Simulation summary

Formula	Symmetry	System	Functional	Result	observed
InGa3Al2As6 (indium gallium aluminum arsenide)	No. 156	biaxial ε∥ = -0.5%, (11-20) plane	GFN1-xTB (tight binding)	strain energy Es 0.178 meV/atom; avg. in-plane stress (+ = tension) -0.233 GPa	-
SnSi4C5	I-4	at 12 GPa	PET-OMat-S (machine-learned potential)	V/N 10.8 Å³/atom	-
Ba2HfZrO6 (barium hafnium zirconium oxide)	No. 123	-	MACE-MPA-0 (machine-learned potential)	V/N 15.1 Å³/atom	-
SrPbTi2O6 (strontium lead titanium oxide)	No. 25	biaxial ε∥ = +0.8%, (100) plane	DFT (PBEsol)	total (electronic + ionic) dielectric constant 180.4	unstrained SrPbTi2O6 (alloy, P4mm): static permittivity = 813 (298 K, dielectric measurement at 100 Hz)
SbVSe4	P-6m2	spins ferromagnetic	PBE+D3(BJ)	lattice parameter along the a axis 3.468 Å; lattice parameter c 12.82 Å; theoretical density 6.074 g/cm3; mean nearest-neighbor separation 2.652 Å	-
Cu2ZnSnS4 (CZTS)	No. 121	uniaxially strained by -1.6% along [001]	revPBE+D3(BJ)	calculated minimum direct band gap 0.176 eV	-
MgCdB4C4	No. 10	-	DFT (PBE)	average electron effective mass 0.53 m0	-
BaCdPF	No. 129	biaxial ε∥ = +1.5%, (001) plane	DFT-LDA	lattice parameter along the a axis 4.317 Å; lattice parameter c 9.054 Å; theoretical density 5.900 g/cm3; mean nearest-neighbor separation 2.632 Å; minimum first-shell distance around Cd 2.675 Å; maximum first-shell bond length around cadmium 3.052 Å	unstrained BaCdPF (P4/nmm): a = 4.33 Å (powder)
zincblende gallium nitride	No. 216	-	DFT (PBE)	E_f -0.47 eV per atom	GaN (P63mc): formation enthalpy = -100 kJ/mol, or -0.54 eV/atom
AuCuSn2 intermetallic	No. 51	uniaxially strained by -3% along [010]	DFT (PBE)	electronic density of states near the Fermi level (within about 0.2 eV) 0.366 states/eV per atom; strain energy Es 3.052 meV/atom; stress along the uniaxial loading direction (positive for tension) -1.430 GPa	-
defect chalcopyrite mercury gallium selenide	-	-	r2SCAN meta-GGA	hole eff. mass (directional harmonic avg.) 0.294 m0	-
trigonal selenium	No. 154	biaxial ε∥ = -0.5%, (0001) plane	r2SCAN+rVV10	V/N 26.6 Å³/atom	unstrained Se (P3121): volume = 26.10 Å³/atom (diffraction)